Calculated properties

Crystal; Space group; Case; Functional; Remark; Result; measured
In2Al2PAs3; #8; -; DFT (PBEsol); -; formation enthalpy -0.32 eV per atom; -
GdIr2Ga2; #139; -2% uniaxial strain parallel to [001]; DFT (PBEsol); -; average transverse strain 0.717 %; -
Ga4B3Sb7; R3m; -; DFT (LDA); -; average DOS within approximately ±0.4 eV of the Fermi level 0.072 states/eV per atom; -
ringwoodite (Mg2SiO4); -; biaxial ε∥ = -2.4%, (001) plane; optB88-vdW; -; "strain energy per atom 12.53 meV per atom; direction-averaged in-plane stress σip (positive for tension) -9.542 GPa"; -
Na5AuO2Te; #123; -; DFT (r2SCAN); -; harmonic average of the effective mass of holes over crystal directions 0.879 m_0; -
Na2AcYS4; #10; -; DFT (PBEsol); -; "⟨ε∞⟩ 5.226; long-wavelength index of refraction (isotropic average) 2.286"; -
WAl5; #155; +2.4% uniaxial strain parallel to [1-100]; HISS; without LO-TO splitting; highest phonon wavenumber at q = 0 (without LO–TO splitting) 421 cm^-1; -
VWRhNi; Pmmm; on the lattice of VWRhPt; mBEEF; -; computed band gap Eg 0.00 eV; -
Zn2OS; I-42d; -; AM05; doubtful: it includes the strain energy of another functional's geometry; formation enthalpy -1.00 eV per atom; -
MgLaAuZn; #44; -; DFT (r2SCAN); -; V/N 22.5 Å³ per atom; -
RbMg3ZnPAs2; Pmm2; -; DFT (PBEsol); doubtful; "⟨ε∞⟩ 8.354; long-wavelength index of refraction (isotropic average) 2.890"; -
orthorhombic SrH2; -; -; DD-PBE0; -; computed min. direct gap 5.541 eV; -
CaPdCuGe2; #119; -; DFT (PBEsol); without LO-TO splitting; highest phonon wavenumber at q = 0 (without LO–TO splitting) 235 cm^-1; -
SnZr2Se3S3; #1; -; HSE06+D3(BJ); -; electron effective mass m* 0.39 m_0; -
LiHg2BSe4; #82; -; DFT (r2SCAN); -; "a-axis length 5.730 Å; cell parameter along the c axis 11.25 Å; volumetric mass density 6.609 g/cm³; nearest-neighbor distance averaged over all atoms 2.282 Å; minimum first-shell coordination distance d_min of Li 2.493 Å; longest Li bond length in the first coordination shell 2.493 Å"; -
CsCl-type CoSi; -; -0.5% uniaxial strain parallel to [001]; DFT (r2SCAN); -; "average DOS within approximately ±0.2 eV of the Fermi level 0.480 states/eV per atom; mean Fermi velocity ⟨vF⟩ 2.698 10⁵ m/s; degree of spin polarisation around EF -64.30 %; maximum spin magnetic moment on a single atom 0.967 μB; strain energy per atom 0.247 meV per atom; tension-positive uniaxial stress -1.230 GPa"; -
BaPdAlSi2; #119; -; hybrid DFT (HSE06); -; computed band gap Eg 0.00 eV; -
B2 NiMn; -; +4.5% uniaxial strain parallel to [111]; HISS; -; V/N 13.4 Å³ per atom; unstrained NiMn (Pm-3m): volume = 13.23 Å³/atom (diffraction)
orthorhombic BaSi2; Pnma; +1% uniaxial strain along [001]; PET-OMat-S (machine-learned potential); -; V/N 29.9 Å³ per atom; unstrained BaSi2 (Pnma): volume = 29.03 Å³/atom (diffraction)
Ba2SrIn; #99; -; PET-OMAD-S (machine-learned potential); -; lowest ω_opt(Γ) (< 0 if imaginary) 39.45 cm^-1; -
UCdNAs; #166; -; DFT (PBEsol); -; formation enthalpy -0.73 eV per atom; -
Cs2TaSI5; #107; -; MACE-MPA-0 (machine-learned potential); -; V/N 49.3 Å³ per atom; -
Sc3Al3N2O6; C2/m; -; MACE-MPA-0 (machine-learned potential); -; formation enthalpy -2.77 eV per atom; -
Ta3Tl; #123; under 4.5 GPa; r²SCAN+rVV10+SOC; -; V/N 18.2 Å³ per atom; -
VNb6In; #200; -; DFT (PBEsol); -; bulk elastic modulus 179 GPa; -
Mg2Cd2S3Te; R3m; -; PET-OMat-S (machine-learned potential); -; formation enthalpy -0.87 eV per atom; -
CsNa2BiBr6; #146; biaxial ε∥ = +2.4%, (0001) plane; DFT (PBEsol); without LO-TO splitting; highest phonon wavenumber at q = 0 (without LO–TO splitting) 162 cm^-1; -
RbInSe; #63; uniaxial strain ∥ [010]: +2%, transverse dimensions constant; DFT (r2SCAN); -; "nearest-neighbor distance averaged over all atoms 3.008 Å; minimum first-shell coordination distance d_min of Rb 3.475 Å; longest Rb bond length in the first coordination shell 4.436 Å"; -
MgTiRuIr; F-43m; +2% biaxial strain in the (111) plane, other dimensions held; hybrid DFT (HSE06); -; lowest ω_opt(Γ) (< 0 if imaginary) 160.4 cm^-1; -
BaLu2As2; #139; -; PET-MAD-S 1.6 (machine-learned potential); -; lowest ω_opt(Γ) (< 0 if imaginary) 45.60 cm^-1; -
NiSc; #221; -; BEEF-vdW; -; average DOS within approximately ±0.4 eV of the Fermi level 0.719 states/eV per atom; -
CClN; Pmmn; at 1.5 GPa; HISS; -; computed band gap Eg 7.68 eV; -